cubic Ca₂TiMnO₆ (Fm-3m, cubic) was studied in HSE (remark: not the ground state), where its theoretical band gap equals 2.7 eV.

Within SevenNet-l3i5+D3(BJ) (machine-learned potential), In2NP (Pmc21) (-1% uniaxial strain along [100]) is found to have a strain energy of 0.420 meV atom⁻¹ and a uniaxial stress (tension positive) of -0.679 GPa.

Within GGA-PBE, Fe4O5 (Cmcm) (remark: not the ground state) is found to have a lattice parameter along the a axis of 2.857 angstrom, a length of lattice vector b of 9.791 angstrom, a c lattice constant of 13.04 angstrom, a volumetric mass density of 5.524 g/cm³ and a mean distance to the closest neighbouring atom of 2.025 angstrom. When it is measured, a = 2.893, b = 9.807, c = 12.583 Å (X-ray powder diffraction, on the paper's own axes).

Within GGA-PBEsol, TiNbAlC (P-3m1) (+1.5% biaxial strain in the (0001) plane) is found to have a N(E) within ~0.2 eV of E_F of 0.324 states/eV per atom, a strain energy of 6.005 meV atom⁻¹ and a mean biaxial stress (tension positive) of 4.926 GPa.

Within PET-OMat-S (machine-learned potential), tetragonal Pb₂SnSe₃ (I4/mmm, tetragonal) (pressurized to 1 GPa) is found to have a V/N of 29 A^3/atom.

wurtzite MgTe (P63mc) (at 2 GPa) was studied in GW (G0W0@PBE), where its theoretical minimum direct band gap equals 3.974 eV. In experiments on MgTe (β, wurtzite, P63mc) at ambient pressure, the band gap is 3.49 eV (direct).

ScMn6Sn6 (P6/mmm) was studied in r²SCAN (remark: doubtful: it includes the strain energy of another functional's geometry), where its ΔH_f equals -0.2 eV/atom.

L10 NiFe (P4/mmm) (+1.5% uniaxial strain along [100]) was studied in SevenNet-0 (machine-learned potential), where its strain energy equals 1.369 meV atom⁻¹ and its uniaxial stress (tension positive) equals 2.512 GPa.

orthorhombic ZrSi₃O₈ (Fmm2, orthorhombic) (under biaxial strain of +3% in the (100) plane) was studied in CHGNet 0.3.0 (machine-learned potential), where its V/N equals 22 A^3/atom.

Within GGA-PBE, TaNb5P6 (Imm2) (+2.4% biaxial strain in the (010) plane, other dimensions held) is found to have a mean distance to the closest neighbouring atom of 2.578 angstrom, a shortest Ta nearest-neighbour distance of 2.572 angstrom and a longest Ta bond length in the first coordination shell of 2.585 angstrom.

Within r²SCAN, cubic K₂PtBr₆ is found to have a V/N of 31 A^3/atom. As measured, it has a volume of 30.80 Å³/atom (diffraction).

hexagonal CaSi₂ (P6/mmm, hexagonal) (fixed BaSi₂ cell) was studied in GGA-PBEsol, where its mean distance to the closest neighbouring atom equals 2.721 angstrom and its average of the 12 shortest interatomic distances from the Ca site equals 3.441 angstrom.

Within r2SCAN+rVV10, orthorhombic ordered Sn₀.₅Si₀.₅PbO₄ (Cmm2, orthorhombic) is found to have a V/N of 12 A^3/atom.

Within PET-OMAD-S (machine-learned potential), rhombohedral ordered InP₀.₂Sb₀.₈ (R3m, rhombohedral) is found to have a V/N of 33 A^3/atom.

Within DFT-LDA, rhombohedral ordered Hf₀.₅Zr₀.₅NiSn (R3m, rhombohedral) (uniaxial [0001] strain of +2%) is found to have a V/N of 18 A^3/atom.

Within GGA-PBE, alpha-TeVO4 (P21/c) (+4.5% uniaxial strain along [100]) (remark: doubtful) is found to have a harmonic average of the effective mass of holes over crystal directions of 3.688 m₀.

hexagonal TaCo (P-6m2, hexagonal) was studied in DFT-LDA, where its net spin moment equals 0.2 μ_B/atom.

tetragonal TiNbAl₆ (P4/mmm, tetragonal) was studied in GGA-PBE, where its DOS at E_F equals 0.281 states/eV per atom.

Within GGA-PBEsol, monoclinic ordered CuS₀.₅Te₀.₅ (Cm, monoclinic) (fixed Mn₂STe cell) is found to have a mean distance to the closest neighbouring atom of 2.316 angstrom and an average first-shell bond length around the Cu site of 2.302 angstrom.

orthorhombic Ga₂AlP₃ (Cmc2₁, orthorhombic) (56% unlike-species pairs, Cmc21 ordering) was studied in GGA-PBEsol, where its volumetric mass density equals 3.550 g/cm³, its mean distance to the closest neighbouring atom equals 2.355 angstrom, its lattice parameter along the a axis equals 3.843 angstrom, its length of lattice vector b equals 19.96 angstrom and its c lattice constant equals 6.327 angstrom.

Within GW (G0W0@PBE), Al4P3As (I-42m) (+1% biaxial strain in the (001) plane) is found to have a theoretical minimum direct band gap of 2.137 eV.

trigonal CaCuAlSb₂ (P3m1, trigonal) was studied in GGA-PBE, where its theoretical band gap equals 0.0 eV.

Within GW (G0W0@PBE), rock-salt SrO (Fm-3m) is found to have a theoretical band gap of 5.1 eV. Measurements on it find a band gap of 5.7 eV.

Within GGA-PBE, Zr4Co7Ge6 (Im-3m) is found to have a N(E) within ~0.4 eV of E_F of 0.534 states/eV per atom.

Within GGA-PBEsol, rock-salt ScN (Fm-3m, cubic) (+2.4% axial strain along [110] at fixed cross-section) is found to have a mean distance to the closest neighbouring atom of 2.232 angstrom, a shortest N nearest-neighbour distance of 2.232 angstrom and a longest N bond length in the first coordination shell of 2.259 angstrom.

Within GGA-PBEsol, monoclinic ZrSi₅Ge₆ (C2, monoclinic) is found to have a V/N of 23 A^3/atom.

rhombohedral Al₄C₃ (under biaxial strain of -0.8% in the (0001) plane) was studied in PW91, where its V/N equals 12 A^3/atom. As measured, unstrained Al4C3 (R-3m) has a volume of 11.42 Å³/atom (diffraction).

Within GGA-PBEsol, Ta8Nb2C5 (C2/m) (+4.5% uniaxial strain along [100]) is found to have a longest Ta bond length in the first coordination shell of 2.199 angstrom and a mean transverse normal strain of -1.292 %.

orthorhombic ordered Hf₀.₅Ti₀.₅VO₄ (Cmm2, orthorhombic) was studied in GGA-PBE, where its net spin moment equals 0.2 μ_B/atom.

orthorhombic PdPb₄ (Ccce, orthorhombic) (uniaxial [010] strain of -1%) was studied in MACE-MPA-0 (machine-learned potential), where its V/N equals 28 A^3/atom.

tetragonal CaCu₂O₂ (I4₁/amd, tetragonal) (pressurized to 20 GPa) was studied in rigid-ion Morse (force field) (remark: doubtful: it relaxed to a cell whose proportions differ from the given one's by over 8%), where its V/N equals 10 A^3/atom.

Within GGA-PBE, RbLaO2 (R-3m) is found to have an electron effective mass m* of 0.67 m₀.